crystal	symmetry	case	theory	remark	result	expt.
SnZn4Te5	Imm2	-	PBEsol	doubtful	⟨ε∞⟩ 10.69; orientationally averaged refractive index in the long-wavelength limit 3.270	-
Na2LiRhH6	Fm-3m, cubic	-	LDA	-	⟨ε∞⟩ 4.463; orientationally averaged refractive index in the long-wavelength limit 2.113; ne − no 0.000	-
CsK2I3	P-3m1	-	LDA	-	⟨ε∞⟩ 2.909; orientationally averaged refractive index in the long-wavelength limit 1.706; ne − no 0.010; minimum optical phonon frequency ω_min at the Γ point (imaginary modes negative) 44.27 1/cm	-
MgZnS2	Cm, monoclinic	-	r²SCAN+D4	-	⟨ε∞⟩ 4.520; orientationally averaged refractive index in the long-wavelength limit 2.126	-
Na6TePo2	Immm, orthorhombic	-	PBEsol	-	⟨ε∞⟩ 4.961; orientationally averaged refractive index in the long-wavelength limit 2.227	-
SrCa3Te3S	Amm2	-	r²SCAN+D3(BJ)-ATM	-	⟨ε∞⟩ 5.569; orientationally averaged refractive index in the long-wavelength limit 2.360	-
FrKBr2	R-3m, rhombohedral	-	PBEsol	-	⟨ε∞⟩ 2.736; orientationally averaged refractive index in the long-wavelength limit 1.654; ne − no 0.013	-
LaAuTe2	C2/m	-	PBEsol	doubtful	⟨ε∞⟩ 14.79; orientationally averaged refractive index in the long-wavelength limit 3.845	-
K2MgGeSe4	I-42m, tetragonal	+1.2% biaxial strain in the (110) plane	r²SCAN+D3(BJ)	-	⟨ε∞⟩ 4.640; orientationally averaged refractive index in the long-wavelength limit 2.154	-
Ra2SrCaBr8	C2/m	-	r²SCAN+D4	-	⟨ε∞⟩ 3.132; orientationally averaged refractive index in the long-wavelength limit 1.770	-
Al2PSb	Pmc21	+2.4% uniaxial strain along [001], other dimensions held	r²SCAN+D3(BJ)-ATM	doubtful	⟨ε∞⟩ 9.050; orientationally averaged refractive index in the long-wavelength limit 3.008	-
Zr2Pt2GaBi	I-42d, tetragonal	-	PBEsol	doubtful	⟨ε∞⟩ 19.44; mean κ_lat (T = 300 K) 8.979 W m-1 K-1; in-plane (⊥ c) lattice thermal conductivity at 300 K 9.169 W m-1 K-1; c-axis lattice thermal conductivity at 300 K 8.598 W m-1 K-1; mean κ_lat of the monoisotopic crystal at T = 300 K 9.062 W m-1 K-1; orientationally averaged refractive index in the long-wavelength limit 4.409	-
Sr2HfS4	Pbam, orthorhombic	+1% uniaxial strain along [010], other dimensions held	r²SCAN+D3(BJ)	-	⟨ε∞⟩ 5.350; orientationally averaged refractive index in the long-wavelength limit 2.313	-
CdIn2SiO6	R3, rhombohedral	+2.25% biaxial strain in the (0001) plane, other dimensions held	EV93	-	⟨ε∞⟩ 4.482; orientationally averaged refractive index in the long-wavelength limit 2.117	-
Tl2O6BrCl	R3m	-	r2SCAN	-	⟨ε∞⟩ 3.407; orientationally averaged refractive index in the long-wavelength limit 1.846; ne − no -0.157	-
Mg3N2	P63/mmc, hexagonal	-	AK13	-	⟨ε∞⟩ 4.692; orientationally averaged refractive index in the long-wavelength limit 2.166	Mg3N2 (Ia-3): refractive index = 2.3 (film, at 886 nm, spectroscopic ellipsometry)
MgBe2ZnSe2S2	P2	-	PBEsol+U	-	⟨ε∞⟩ 5.564; orientationally averaged refractive index in the long-wavelength limit 2.359	-
Bi2O3	P-421c, tetragonal	-	r2SCAN	-	⟨ε∞⟩ 5.717; orientationally averaged refractive index in the long-wavelength limit 2.391; ne − no 0.028	Bi2O3 (α, P21/c): refractive index = 2.43 (at 589 nm)
BeGePAs	Cc, monoclinic	-	PBEsol	doubtful	⟨ε∞⟩ 11.88; orientationally averaged refractive index in the long-wavelength limit 3.446	-
MgZrIrTl	F-43m, cubic	-	PBEsol	doubtful	⟨ε∞⟩ 22.61; orientationally averaged refractive index in the long-wavelength limit 4.755	-
Li2RaPbSe4	I-42m, tetragonal	-	r2SCAN	doubtful	⟨ε∞⟩ 6.055; orientationally averaged refractive index in the long-wavelength limit 2.461	-
ScInAl2N4	Cm, monoclinic	-	PBEsol	-	⟨ε∞⟩ 7.416; orientationally averaged refractive index in the long-wavelength limit 2.723	-
RbKCl2F2	Cmcm	-	PBEsol	-	⟨ε∞⟩ 2.655; orientationally averaged refractive index in the long-wavelength limit 1.629	-
Al2Te2S	P1, triclinic	-	PBEsol	doubtful	⟨ε∞⟩ 8.113; orientationally averaged refractive index in the long-wavelength limit 2.848	-
In2S3	C2/m, monoclinic	+3% biaxial strain in the (001) plane	r2SCAN	-	⟨ε∞⟩ 6.995; orientationally averaged refractive index in the long-wavelength limit 2.645	In2S3 (β, I41/amd): electronic permittivity = 6.5 (300 K, n-type); In2S3 (γ, P-3m1): refractive index = 3.06 (300 K, As-doped)
MgCd3Se4	P-43m, cubic	-	LDA	doubtful	⟨ε∞⟩ 6.981; orientationally averaged refractive index in the long-wavelength limit 2.642	-
FrGaO2	I-42d, tetragonal	-	SG4	-	⟨ε∞⟩ 3.836; orientationally averaged refractive index in the long-wavelength limit 1.958; ne − no -0.010	-
Cu2Al2SeSTe2	C2, monoclinic	-	PBEsol	doubtful	⟨ε∞⟩ 9.181; orientationally averaged refractive index in the long-wavelength limit 3.030	-
In3BiTa4O16	P1, triclinic	-	r2SCAN	-	⟨ε∞⟩ 4.975; orientationally averaged refractive index in the long-wavelength limit 2.230	-
Rb2Li4PSb	Pmm2, orthorhombic	-	PBEsol+D4	doubtful	⟨ε∞⟩ 6.237; orientationally averaged refractive index in the long-wavelength limit 2.497	-
CdZn2TeSe2	Cm, monoclinic	-	PBEsol	doubtful	⟨ε∞⟩ 8.248; orientationally averaged refractive index in the long-wavelength limit 2.872	-
Mg3Te2Se	Immm	-	r²SCAN+D3(BJ)	doubtful	⟨ε∞⟩ 6.965; orientationally averaged refractive index in the long-wavelength limit 2.639	-